First-principles data

intermetallic BaIr (Pnma, #62); BEEF-vdW; V/N 32 Å³/atom
intermetallic TiRu2Al (P4/mmm, #123); r²SCAN; V/N 14 Å³/atom
ordered Mg0.4Cd0.4Hg0.2Se0.2Te0.8 (Cm, #8); MS1; V/N 33 Å³/atom
cesium gadolinium telluride (CsGdTe4) (P4/nbm, #125); CHGNet 0.3.0+D3(BJ) (machine-learned potential); V/N 35 Å³/atom
intermetallic Ag3Cu2Pt2 (Fmmm, #69); r²SCAN; V/N 15 Å³/atom
intermetallic Rh3Pt (I4/mmm, #139); r²SCAN; V/N 14 Å³/atom
cadmium mercury magnesium oxide (CdHgMgO3) (Cc, #9); r²SCAN; V/N 15 Å³/atom
lanthanum copper silicide (LaCu2Si2) (Fmmm, #69); GGA-PBEsol; V/N 17 Å³/atom
tantalum vanadium carbide (Ta2V2C3) (C2/m, #12); GGA-PBEsol; V/N 11 Å³/atom
iron ruthenium phosphide (Fe3RuP4) (C2, #5); PET-OMat-S (machine-learned potential); V/N 12 Å³/atom
lithium silver chloride (LiAg3Cl4) (I-42m, #121); GFN1-xTB (tight binding); V/N 25 Å³/atom
In2GeO (Fdd2, #43); SevenNet-l3i5 (machine-learned potential); V/N 24 Å³/atom
Y2IrIn (P4/mmm); r²SCAN; V/N 23 Å³/atom
Ir2SbAsS2 (P21, #4); HSE; V/N 17 Å³/atom
CaZrNi2Sb2 (R3m); r²SCAN; V/N 20 Å³/atom
Y3NiAl3Ge2 (P-62m); GAM; V/N 19 Å³/atom [experiment: volume 19.31 Å³/atom (diffraction)]
strontium magnesium sulfide (SrMg5S6) (C2/m, #12); r²SCAN; V/N 19 Å³/atom
zinc nitride fluoride (Fddd, #70); PET-MAD-S 1.6 (machine-learned potential); V/N 11 Å³/atom
cesium tantalum chloride (Cs2TaCl6) (P-3m1, #164); PET-OMat-S (machine-learned potential); V/N 33 Å³/atom [experiment: Cs2TaCl6 (Fm-3m): volume 30.10 Å³/atom (200 K, diffraction)]
intermetallic VPt7 (I4/mmm, #139); MEAM (force field); V/N 15 Å³/atom
TiS (P63/mmc); GGA-PBEsol; V/N 14 Å³/atom [experiment: volume 15.18 Å³/atom (diffraction)]
Ba4Mg3Cd (Im-3m); PET-OMat-S (machine-learned potential); V/N 41 Å³/atom
Ga4AsP2Bi (P-42m, #111); HSE; V/N 24 Å³/atom
RaNaAgSiS4 (C2, #5); MS-B86bl; V/N 25 Å³/atom
RhAsS (P213, #198); HSE; V/N 16 Å³/atom
MnFe4Co (P3m1); r²SCAN; V/N 10 Å³/atom
Pb3Hg3SeTe2S3 (Cm); PET-OMAD-S (machine-learned potential); V/N 30 Å³/atom
barium thulium copper oxide (Ba2TmCu3O6) (P4/mmm, #123); SevenNet-l3i5 (machine-learned potential); V/N 15 Å³/atom
CoNiAl6 (R3m); r²SCAN; V/N 14 Å³/atom
intermetallic La3Li3Bi4 (I-43d, #220); SCAN+rVV10; V/N 26 Å³/atom
lead cadmium sulfide (Pb3Cd2S5) (C2/m, #12); HSE; V/N 24 Å³/atom
cobalt platinum nickel silicide (Co3Pt2NiSi3) (P3m1, #156); GGA-PBEsol; V/N 13 Å³/atom